DFT results

At the PBE+D3(BJ) level, Se3Cl2 (P21/c) (+2.4% uniaxial strain along [100], other dimensions held) shows a theoretical minimum vertical band gap of 1.615 eV.

According to PBE, cubic SrF2 (Fm-3m) (+1.6% biaxial strain in the (110) plane, other dimensions held) has a theoretical minimum vertical band gap of 6.940 eV.

At the HSE06 level, ilmenite-type MgO3Si (-3% biaxial strain in (0001), no Poisson relaxation) shows a theoretical minimum vertical band gap of 8.457 eV. Experimentally, unstrained MgO3Si (enstatite, Pbca) has a band gap of 8.8 eV (300 K, normal-incidence specular reflectance).

According to HSE06@PBE, BaPbZr2O6 (P4/mmm) (-1% biaxial strain in the (001) plane) has a theoretical minimum vertical band gap of 4.863 eV.

According to B3LYP, GeO8TiZr2 (No. 8) (at a pressure of 5 GPa) has a theoretical minimum vertical band gap of 5.495 eV.

At the PBEsol0 level, FeSi-type CoSi (-0.5% isotropic strain within the (001) plane) shows a theoretical minimum vertical band gap of 0.810 eV.

At the GW (G₀W₀@PBE) level, rock-salt BaO (Fm-3m) shows a theoretical minimum vertical band gap of 3.240 eV. In the lab, it shows a smallest direct gap of 3.98 eV (NaCl type, single crystal, 2 K, direct gap at X point).

At the PBE0 level, Ge2SbScTe5 (No. 156) (ε = +1% along [11-20], all other strain components zero) shows a theoretical minimum vertical band gap of 1.270 eV.

At the PBE0@PBE level, ordered Sn0.5Si0.25Ge0.25O2 (No. 71) (+1% isotropic strain within the (001) plane) shows a theoretical minimum vertical band gap of 3.325 eV.

According to HSE06@PBE, fluorite-type O2Si has a theoretical minimum vertical band gap of 3.676 eV. In the lab, O2Si (P42/mnm) shows an optical gap of 8.75 eV (single crystal, 290 K, optical absorption threshold).

According to revTPSS, 1T-SnSe2 (P-3m1) (-1% uniaxial strain along [1-100]) has a theoretical minimum vertical band gap of 1.002 eV. When unstrained SnSe2 (P-3m1) is measured, the smallest direct gap is 1.62 eV (optical measurement).

At the LDA level, wurtzite AlAs shows a theoretical minimum vertical band gap of 1.563 eV. Experiment gives AlAs (F-43m) a smallest direct gap of 3.13 eV.